Computed values

Formula  Space group  System  Method  Remark  Result  measured
ordered Cd0.25Zn0.75Se  P3m1  -  HISS+SOC  -  calculated smallest valence-to-conduction band gap at the same k-point 2.159 eV  Cd0.25Zn0.75Se (alloy, F-43m): band gap 2.46 eV (film, 15 K, photoluminescence)
stannite HgCu2SiTe4  -  +1.6% axial strain along [100] at fixed cross-section  evGW0@r2SCAN  -  calculated smallest valence-to-conduction band gap at the same k-point 0.433 eV  -
indium aluminum telluride (InAlTe3)  C2/m  -  HSE06+D3(BJ)  -  calculated smallest valence-to-conduction band gap at the same k-point 1.066 eV; hole eff. mass (directional harmonic avg.) 0.277 m_e  -
gallium oxide (GaO)  I4/mmm  -  HSE06  -  calculated smallest valence-to-conduction band gap at the same k-point 2.822 eV  -
LuTiNO2  I212121  -  HSE06  -  calculated smallest valence-to-conduction band gap at the same k-point 2.807 eV  -
RuIn3  P42/mnm  -1% biaxial strain in the (110) plane  PBEsol  doubtful: the gap is so narrow that the bands may be crossed or inverted  calculated smallest valence-to-conduction band gap at the same k-point 0.490 eV  -
ordered WS1.25Se0.75  P3m1  -  HSE06+D3(BJ)  -  calculated smallest valence-to-conduction band gap at the same k-point 1.272 eV  -
calcium lead bromide (Ca2PbBr6)  C2/m  -  GW (G0W0 from PBE)  -  calculated smallest valence-to-conduction band gap at the same k-point 5.028 eV  -
InGaAl2N4  Amm2  -1.5% biaxial strain in the (001) plane  r2SCANh  -  calculated smallest valence-to-conduction band gap at the same k-point 2.849 eV  -
HfO2  P42/nmc  at 7.5 GPa  M06-SX  -  calculated smallest valence-to-conduction band gap at the same k-point 6.917 eV  HfO2 (monoclinic, P21/c) at ambient pressure: smallest direct gap 5.61 eV (powder, 300 K, diffuse reflectance)
gallium niobium oxide (GaNbO4)  I-4  +2% axial strain along [110] at fixed cross-section  HSE06  -  calculated smallest valence-to-conduction band gap at the same k-point 6.510 eV  -
ZnMgGeSe4  I-4  lattice parameters set to ZnCdGeSe4 values  HSE06  -  calculated smallest valence-to-conduction band gap at the same k-point 2.845 eV  -
P3O4Br  P4/mmm  -  M06  -  calculated smallest valence-to-conduction band gap at the same k-point 1.710 eV  -
ordered AlSe0.5S0.5  Pmn2_1  -  PBEsol  -  calculated smallest valence-to-conduction band gap at the same k-point 1.774 eV  -
potassium copper chloride (KCuCl2)  I-42d  -0.75% (001) biaxial strain  HSE06  -  calculated smallest valence-to-conduction band gap at the same k-point 3.085 eV  -
barium zirconium fluoride (BaZrF6)  Fm-3m  -  GW (G0W0 from r2SCAN)  -  calculated smallest valence-to-conduction band gap at the same k-point 10.68 eV  -
strontium cadmium oxide (Sr2CdO3)  Imm2  (001) biaxial strain, ε∥ = +2.4%, ε⊥ = 0  HSE06  -  calculated smallest valence-to-conduction band gap at the same k-point 2.942 eV; strain energy 10.64 meV atom⁻¹; ⟨σ∥⟩ (tension positive) 4.388 GPa  -
zirconium oxide (ZrO2)  P4_2/nmc  (100) biaxial strain, ε∥ = +2%, ε⊥ = 0  mBJ  -  calculated smallest valence-to-conduction band gap at the same k-point 4.957 eV  ZrO2 (tetragonal, P42/nmc): smallest direct gap 5.87 eV (film, nanostructure, 5 nm layers in Al2O3 nanolaminate, Al2O3 absorption subtracted, optical transmission and reflection)
SnHgLi2SeTe3  Cm  +2.4% uniaxial deformation along [010]  PBEsol  -  calculated smallest valence-to-conduction band gap at the same k-point 0.351 eV  -
barium strontium oxide (BaSr2O3)  Immm  -  r2SCAN  -  calculated smallest valence-to-conduction band gap at the same k-point 2.805 eV  -
indium aluminum nitride (InAl2N3)  P-3m1  -  B3LYP  -  calculated smallest valence-to-conduction band gap at the same k-point 4.671 eV  -
Lu2Li2STe3  C2  -  DD-r2SCANH  -  calculated smallest valence-to-conduction band gap at the same k-point 3.823 eV  -
indium sulfide (InS)  Pnnm  -3% (010) biaxial strain  DD-r2SCANH  doubtful: the result may owe much to the strain of another method's geometry  calculated smallest valence-to-conduction band gap at the same k-point 2.569 eV  unstrained InS (orthorhombic, Pnnm): smallest direct gap 2.58 eV (single crystal, 10 K, optical absorption)
thallium indium telluride (TlInTe2)  I-4m2  -  evGW0@r2SCAN  -  calculated smallest valence-to-conduction band gap at the same k-point 1.530 eV  -